DFT results

rhombohedral AlFeO3 in R3c
functional: r²SCAN+U
formation enthalpy: -2.5 eV per atom

hexagonal NiCeP in P6_3/mmc
functional: r2SCAN
epitaxial strain on GaAs(111) (best simple symmetry-preserving lattice match): 1.6 %

orthorhombic perovskite TcSrO3 in Pnma
functional: r2SCAN
mean atomic volume: 12 Å³ per atom

tetragonal Al6Ni2Co3Mn4 in I4/mmm
functional: r2SCAN
mean atomic volume: 12 Å³ per atom

cubic double perovskite barium zinc tungstate
functional: r2SCAN
net spin moment: 0.0 μ_B/atom

LaMnFeO6 in P312
functional: r²SCAN+U
site magnetic moment (max.): 2.63 μB
μ_0M_s: 0.00 T
energy change from FM to the most stable non-FM ordering: -52 meV per magnetic atom

rhombohedral cuprous chromite (CuCrO2) in R-3m
functional: PBE+U
site magnetic moment (max.): 2.51 μB
μ_0M_s: 0.00 T
energy change from FM to the most stable non-FM ordering: -1 meV per magnetic atom
experimental value: ordered moment 2.8 μB (for Cr, give or take 0.2, the largest moment of an elliptical helix, at 5 K, by neutron diffraction, on a single crystal)

tetragonal TlRuMn2Te in P4/nmm
functional: r2SCAN
net spin moment: 0.0 μ_B/atom

cobalt pentlandite (Co9S8)
functional: r2SCAN
formation enthalpy: -0.4 eV per atom
experimental value: formation enthalpy -192 kcal/mol, or -0.49 eV/atom (298 K)

α-trimanganese tetraoxide
functional: r²SCAN+U
ρ: 4.80 g/cm³
energy relative to competing phases: -62 meV per atom
experimental value: density 4.82 g/cm³

MnFeO2 in Cc
functional: r2SCAN
minimum matching area on Ni(001) within 2% lattice mismatch: 109 Å²
misfit strain for the best simple lattice match to Ni(001): 5.3 %

monoclinic Co3Be4S7 in C2
functional: r2SCAN
formation enthalpy: -0.9 eV per atom

cubic thallium manganese chloride
functional: r²SCAN+U
site magnetic moment (max.): 4.45 μB
μ_0M_s: 0.00 T
energy change from FM to the most stable non-FM ordering: -43 meV per magnetic atom
experimental value: TlMnCl3 (phase not stated): ordered moment 4.7 μB (for Mn, 77 K)

rhombohedral CrAlO3 in R-3
functional: r²SCAN+U
net spin moment: 0.0 μ_B/atom

tetragonal GaSr2BaO4F in I4/mcm
functional: r2SCAN
net spin moment: 0.0 μ_B/atom

orthorhombic MgLi2F4 in Imma
functional: r2SCAN
formation enthalpy: -3.4 eV per atom